Calculated properties

LuTaO₄ [I4₁/a]; DFT (PBEsol); minimum optical phonon frequency ω_min at the Γ point (imaginary modes negative) 72.90 1/cm; average high-frequency dielectric constant 4.834; static refractive index n(0) averaged over directions 2.199; extraordinary minus ordinary refractive index -0.059; vs experiment: LuTaO4 (M'-type fergusonite, P2/a, P2/c): electronic permittivity = 4.18 (ceramic, 300 K, infrared reflectivity fit)
MnAl₂S₂Se₂ [P1]; DFT (PBEsol); Θ_D (elastic) 287.8 K
ZnIr₂S₄ [Fd3̄m]; DFT (PBEsol); incompressibility 120 GPa
Ga7P5As2 [R3m]; r2SCAN+D3(BJ)-ATM+SOC; cell volume per atom 20.7 Å3/atom
Pd5Zn [C2/m]; hybrid DFT (HSE06); cell volume per atom 14.7 Å3/atom
Pd3Ag2Sn [P2/m]; r2SCAN+SOC; cell volume per atom 16.5 Å3/atom
L12 TiPd3 [Pm-3m]; OFR2; cell volume per atom 14.5 Å3/atom; vs experiment: volume = 13.94 Å³/atom (diffraction)
TaPt₂SSe₅ [P3m1], (0001) in-plane biaxial strain of +1.6%; r2SCAN+D3(BJ); cell volume per atom 21.6 Å3/atom
VS2IBr [P-1]; r2SCAN+D3(BJ)-ATM (remark: doubtful); reciprocal of the direction-averaged inverse hole effective mass 2.571 m_e
TlMgInCl₆ [P312]; hybrid DFT (HSE06); calculated bandgap 4.61 eV
LaTiPt2Ge2 [P-3m1], on the lattice of LaScPt2Ge2; hybrid DFT (HSE06); calculated bandgap 0.00 eV
Ba₄Hf₃O₁₀ [I4/mmm], at 8 GPa; DFT (PBEsol); cell volume per atom 14.5 Å3/atom
La₂CuC [Immm]; DFT (r2SCAN); formation energy per atom -0.14 eV atom⁻¹
Hf3ZrTi2Au3Cu3 [Cmm2]; DFT (r2SCAN) (remark: without LO-TO splitting); highest Γ-point phonon frequency 252 1/cm
ordered CuGaSe₀.₅Te₁.₅ [C2], (001) in-plane biaxial strain of -2.4%; hybrid DFT (HSE06); calculated bandgap 1.36 eV
Au₄Mg₃In₅ [P4̄3m]; hybrid DFT (HSE06); minimum optical phonon frequency ω_min at the Γ point (imaginary modes negative) 63.34 1/cm
ordered Mg₀.₂Zn₀.₈S₀.₈Se₀.₂ [R3m]; TASK; reciprocal of the direction-averaged inverse hole effective mass 0.722 m_e
Ir₂Cu₂Ni [R3̄m], same cell size and shape as Ir₂Cu₂Pd; DFT (PBEsol) (remark: without LO-TO splitting); highest Γ-point phonon frequency 236 1/cm
HfTiHg [P4/nmm], same cell size and shape as HfTiAg; DFT (PBEsol); calculated bandgap 0.00 eV
RbCuC₂ [P4/mmm]; MACE-MPA-0 (machine-learned potential); cell volume per atom 24.6 Å3/atom; vs experiment: volume = 24.47 Å³/atom (diffraction)
YTeBr [Pmmn]; PET-MAD-S 1.6+D3(BJ) (machine-learned potential); cell volume per atom 34.6 Å3/atom
Mg₂AgAlTe₄ [I4̄2m]; MVS; CBM effective mass 0.39 m_e
NaAlS2 [P-4m2]; DFT (PBEsol); ε_s 6.5
LuOI [P4/nmm], same cell size and shape as LaOI; HSE06+D3(BJ); calculated minimum direct energy gap 4.099 eV
KNaSbH [P3m1]; DFT (PBEsol) (remark: without LO-TO splitting); highest Γ-point phonon frequency 1587 1/cm
ScAg [Cmcm]; DFT (r2SCAN); cell volume per atom 20.4 Å3/atom; vs experiment: ScAg (Pm-3m): volume = 19.86 Å³/atom (diffraction)
Nb₁₀MnRe [I4/mmm]; MACE-MPA-0 (machine-learned potential); incompressibility 200 GPa
ordered InP₀.₂As₀.₄Sb₀.₄ [Imm2]; DFT (r2SCAN); cell volume per atom 30.4 Å3/atom
NaIrS₂ [P3̄m1]; PET-OMAD-S (machine-learned potential); minimum optical phonon frequency ω_min at the Γ point (imaginary modes negative) 115.2 1/cm
YZn₃InO₆ [R3m], same cell size and shape as ScZn₃InO₆; DFT (r2SCAN); minimum optical phonon frequency ω_min at the Γ point (imaginary modes negative) 34.86 1/cm
Sc3Sb2S [Immm]; DFT (r2SCAN); ρ_calc 4.973 g/cm3; mean nearest-neighbor separation 2.776 angstrom; cell parameter a 3.960 angstrom; unit cell dimension b 5.726 angstrom; lattice constant c 12.09 angstrom; ⟨d⟩ from the Sb site to its 6 NNs 2.891 angstrom
w-BAs, (101̄0) in-plane biaxial strain of -0.5%; hybrid DFT (HSE06); calculated minimum direct energy gap 2.972 eV; vs experiment: unstrained BAs (F-43m): smallest direct gap = 4.12 eV (298 K, ellipsometry)